Within r2SCAN+rVV10, ZnAu2SnTe4 in I-4, tetragonal (spin polarisation off) is found to have a volume of 31 Å³/atom.
CsGaTe2 in C2/c was studied in r2SCAN+rVV10, where its volume equals 40 Å³/atom.
Within r2SCAN+rVV10, Hf4C3Br2 in P-3m1 is found to have a volume of 16 Å³/atom.
Ta2NiB2 in P4/mbm was studied in r2SCAN, where its volume equals 11 Å³/atom.
KMg2GaF6 in R3m, rhombohedral was studied in r2SCAN, where its volume equals 13 Å³/atom.
GdNiSi in Pnma, orthorhombic was studied in r2SCAN, where its volume equals 17 Å³/atom.
LuCd2NbO6 in R3 was studied in HSE06, where its volume equals 13 Å³/atom.
2H-LiNbSe2 was studied in r2SCAN+rVV10, where its volume equals 18 Å³/atom.
RbLaSe4 in P4/nbm, tetragonal was studied in PBE, where its volume equals 31 Å³/atom.
α-quartz GeO2 in P3221, trigonal was studied in r2SCAN+rVV10, where its volume equals 13 Å³/atom. Measurements on it find a volume of 13.53 Å³/atom (diffraction).
LaEuHf2N4 in R-3m was studied in r2SCAN, where its volume equals 14 Å³/atom.
Within r2SCAN+rVV10, Al2TeSe2 in I41md, tetragonal is found to have a volume of 28 Å³/atom.